Computed values

tetragonal barium tin oxide (BaSnO2) (space group P4/nmm, tetragonal), constrained to the PbSnO2 lattice by rev-vdW-DF2 => direction-averaged hole mass m_h (harmonic mean) 0.720 m_e, C11 73.02 GPa, C12 76.64 GPa, C13 33.01 GPa, C33 29.68 GPa
AlB7N8 (space group Cm) by PBE+D3(BJ) => minimum distance from N to its nearest neighbors 1.392 Å, longest N–X distance (X = first-shell neighbor) 1.514 Å
monoclinic potassium chromium iridium oxide (KCr2Ir2O8) (space group C2/m, monoclinic) by PBE+U => E_f -1.73 eV per atom
TiO2 (space group P3221), +1.6% biaxial strain in the (0001) plane, other dimensions held by PBE0 => calculated smallest direct gap 5.518 eV; vs experimental value: unstrained TiO2 (anatase, I41/amd): smallest direct gap = 3.98 eV (experiment quoted from earlier work)
Sc2PBr (space group P4/mmm), at 8 GPa by DFT-PBE (remark: without LO-TO splitting) => highest-frequency Γ mode without LO–TO splitting 243 cm^-1
cubic ordered Mg0.75Cd0.25 (space group Pm-3m, cubic), constrained to the Mg3Tm lattice by PBE+U => bulk elastic modulus 14 GPa
hexagonal cobalt selenide (CoSe) (space group P63/mmc, hexagonal), at p = 6 GPa by DFT-PBEsol => volume 13.5 Å3/atom; vs experimental value: CoSe (P63/mmc) at ambient pressure: volume = 15.12 Å³/atom (diffraction)
trigonal ordered Ga0.5Al0.5N (space group P3m1, trigonal), -0.75% [11-20] uniaxial strain by DFT (LDA) => mean ε_trans 0.186 %
cubic KMnF3 by SevenNet-0 (machine-learned potential) => bulk elastic modulus 55 GPa; vs experimental value: bulk modulus = 64.89 GPa (cubic perovskite, 298 K, adiabatic, from single-crystal elastic constants, ultrasonic pulse)
hexagonal cesium vanadium bromide (CsVBr3) (space group P63/mmc, hexagonal) by SevenNet-l3i5 (machine-learned potential) (remark: not the ground state) => volume 34.3 Å3/atom; vs experimental value: volume = 31.36 Å³/atom (diffraction)
trigonal calcium tin lead chloride (CaSnPbCl6) (space group P312, trigonal) by DFT-PBE (remark: doubtful) => direction-averaged hole mass m_h (harmonic mean) 0.880 m_e
monoclinic magnesium hafnium oxide (MgHfO3) (space group C2/m, monoclinic) by SevenNet-0 (machine-learned potential) => E_f -3.04 eV per atom
trigonal aluminum oxide (Al2O3) (space group P-3m1, trigonal) by MACE-MPA-0 (machine-learned potential) => volume 10.1 Å3/atom; vs experimental value: Al2O3 (R-3c): volume = 8.53 Å³/atom (diffraction)
monoclinic Cd2AsPTe6 (space group Cm, monoclinic), -1.5% [010] uniaxial strain by PBE+D3(BJ) => longest Te–X distance (X = first-shell neighbor) 2.576 Å
tetragonal ordered Ge2.5Si0.5N4 (space group I-4, tetragonal) by DFT-PBEsol (remark: doubtful: it includes the strain energy of another functional's geometry) => E_f -0.26 eV per atom
monoclinic Ru2Ni intermetallic (space group C2/m, monoclinic), (001) biaxial strain, ε = -1.5% by MACE-MPA-0 (machine-learned potential) => energy relative to the unstrained structure 9.091 meV per atom, direction-averaged in-plane stress σ_ip (positive for tension) -7.757 GPa
monoclinic ordered YSc0.5In0.5N2 (space group P2/m, monoclinic), (010) biaxial strain, ε = -1.5% by MACE-MPA-0+D3(BJ) (machine-learned potential) (remark: without LO-TO splitting) => highest-frequency Γ mode without LO–TO splitting 587 cm^-1
monoclinic ordered PbGeSe1.5Te1.5 (space group Cm, monoclinic), (001) biaxial strain, ε = +1.5% by rVV10 => cell parameter a 19.92 Å, cell parameter along the b axis 4.271 Å, length of lattice vector c 7.262 Å, ρ 6.570 g/cm^3, mean NN distance 2.833 Å, minimum distance from Te to its nearest neighbors 2.790 Å
chalcopyrite AgAlSe2 (space group I-42d, tetragonal), (100) biaxial strain, ε = -4.5% by PBE+D4 => calculated electronic band gap 1.21 eV; vs experimental value: unstrained AgAlSe2 (chalcopyrite, I-42d): band gap = 2.55 eV
Mo2P3F3 (space group Cmmm) by DFT-PBE => E_f -0.84 eV per atom
tetragonal scandium gallium aluminum nitride (ScGaAlN3) (space group I4mm, tetragonal), (001) biaxial strain, ε = -2% by MS2 => direction-averaged hole mass m_h (harmonic mean) 0.343 m_e, energy relative to the unstrained structure 11.59 meV per atom, direction-averaged in-plane stress σ_ip (positive for tension) -9.374 GPa
trigonal CoNiCu intermetallic (space group P3m1, trigonal) by DFT-PBE => near-Fermi-level density of states (DOS, window half-width ≈ 0.2 eV) 1.121 states/eV per atom, mean Fermi speed 2.907 10⁵ m/s, spin polarization P close to the Fermi level -68.96 %, maximum spin magnetic moment on a single atom 1.651 μB
rhombohedral ordered Ge1.5Si1.5N4 (space group R3, rhombohedral), (0001) biaxial strain, ε = +0.8% by DFT (LDA) => volume 10.4 Å3/atom
rhombohedral Y2Pt2SiTe (space group R3m, rhombohedral) by PET-OMat-S (machine-learned potential) (remark: without LO-TO splitting) => highest-frequency Γ mode without LO–TO splitting 249 cm^-1
rhombohedral barium iron hafnium oxide (BaFe2HfO6) (space group R32, rhombohedral) by WC => near-Fermi-level density of states (DOS, window half-width ≈ 0.2 eV) 0.427 states/eV per atom, spin polarization P close to the Fermi level -68.50 %, maximum spin magnetic moment on a single atom 2.589 μB
trigonal ordered ZnSe0.5Te0.5 (space group P3m1, trigonal) by PET-OMat-S+D3(BJ) (machine-learned potential) (remark: without LO-TO splitting) => highest-frequency Γ mode without LO–TO splitting 233 cm^-1
VMoS5 (space group I4mm) by PET-OMAD-S (machine-learned potential) => volume 29.3 Å3/atom
rhombohedral ordered GaTe0.5S0.5 (space group R-3m, rhombohedral) by DFT-PBEsol => volume 20.8 Å3/atom
rhombohedral lead tungsten oxide (Pb3W2O9) (space group R-3c, rhombohedral) by DFT (LDA) => ρ 10.10 g/cm^3, mean NN distance 2.029 Å, cell parameter a 9.779 Å, length of lattice vector c 13.50 Å, ⟨d⟩ from the Pb site to its 12 NNs 2.826 Å
orthorhombic W2O3S3 (space group Cmm2, orthorhombic) by rev-vdW-DF2 => cell parameter a 7.167 Å, cell parameter along the b axis 8.984 Å, length of lattice vector c 5.782 Å, ρ 4.567 g/cm^3, mean NN distance 1.991 Å, minimum distance from O to its nearest neighbors 1.724 Å
trigonal ordered Mg0.25Zn0.75S (space group P3m1, trigonal) by r²SCAN+D3(BJ) (remark: without LO-TO splitting) => highest-frequency Γ mode without LO–TO splitting 403 cm^-1
trigonal ordered In0.75Ga0.25P (space group P3m1, trigonal), -1% [1-100] uniaxial strain by DFT-r2SCAN => cell parameter a 4.059 Å, length of lattice vector c 27.00 Å, ρ 4.609 g/cm^3, mean NN distance 2.480 Å, minimum distance from P to its nearest neighbors 2.369 Å, longest P–X distance (X = first-shell neighbor) 2.564 Å